DFT results

revPBE run on antifluorite PbMg2 finished: longitudinal acoustic velocity (vL) = 3.52 km s⁻¹, S-wave velocity VS = 2.09 km s⁻¹, Debye temperature (ΘD) = 225 K; vs measured: Debye temperature = 244 K (300 K)
PET-OMATPES (a learned potential that was trained on r2SCAN), at its own relaxed structure and not DFT's run on orthorhombic intermetallic GdPd (#63) finished: cell volume per atom = 22.9 A^3/atom; vs measured: volume = 22.41 Å³/atom (diffraction)
r2SCAN+DMFT on the frontier bands at 600 K, paramagnetic run on Cr2O3 (R-3c), on the r2SCAN+U structure finished: theoretical bandgap = 3.10 eV; vs measured: band gap = 3.5 eV (eskolaite)
r2SCAN meta-GGA run on rhombohedral thallium oxide Tl2O (#166) finished: a-axis lattice constant = 3.539 angstrom, unit cell dimension c = 39.529 angstrom; vs measured: a = 3.516, c = 37.84 Å (anti-CdI2 polytype, rhombohedral)
r2SCAN meta-GGA run on tetragonal copper iron selenide CuFeSe2 (#111) finished: cell volume per atom = 21.5 A^3/atom; vs measured: CuFeSe2 (P-42c): volume = 21.12 Å³/atom (diffraction)
r2SCAN+D3 run on 1T-TiTe2 finished: theoretical bandgap = 0.00 eV; vs measured: band gap = 0 eV (metallic, no gap)
G0W0 and the Bethe-Salpeter equation, for the lowest exciton, which may be dark or indirect run on β-Ga2O3 (#12), structure from r2SCAN relaxation (remark: estimated for the indirect exciton, with the direct one at 4.70 eV) finished: theoretical Eg,opt = 4.60 eV; vs measured: band gap = 4.8 eV
PBE+D3 run on orthorhombic Eu3Sb4S9 (#62) finished: a-axis lattice constant = 16.074 angstrom, b-axis length = 3.982 angstrom, unit cell dimension c = 23.259 angstrom; vs measured: a = 16.495, b = 4.031, c = 23.843 Å (diffraction, on the paper's own axes)
optB86b-vdW run on buetschliite (K2CaC2O6) finished: a-axis lattice constant = 5.398 angstrom, unit cell dimension c = 17.803 angstrom; vs measured: a = 5.38, c = 18.12 Å (bütschliite)
r2SCAN+D3 run on rock-salt EuSe (remark: the same as without the splitting, since it is a metal in r²SCAN+D3) finished: highest vibrational frequency at Γ including longitudinal-transverse optical splitting = 140 cm^-1; vs measured: zone-centre LO phonon = 176 cm⁻¹ (cubic, 4.2 K, Raman scattering)
QSGW run on rock-salt PbTe, geometry optimized at the r²SCAN+rVV10 level finished: theoretical smallest direct gap = 1.31 eV; vs measured: smallest direct gap = 0.32 eV (rocksalt, 300 K, direct)
HSE06 hybrid DFT run on P-phase NbNaO3 (#57) finished: a-axis lattice constant = 5.504 angstrom, b-axis length = 5.578 angstrom, unit cell dimension c = 15.446 angstrom; vs measured: a = 5.506, b = 5.566, c = 15.52 Å (diffraction, on the paper's own axes)
r2SCAN meta-GGA run on α-Sn2Hg3K2S8 finished: theoretical bandgap = 1.71 eV; vs measured: band gap = 2.39 eV (α, orthorhombic)
optB88-vdW run on matlockite-type PbBrF finished: cell volume per atom = 22.6 A^3/atom; vs measured: volume = 22.10 Å³/atom (diffraction)
BEEF-vdW run on EuIrGe3 (I4mm) finished: ΔHf = -0.54 eV per atom
LAK run on cubic NbN finished: bulk elastic modulus = 302 GPa; vs measured: bulk modulus = 348 GPa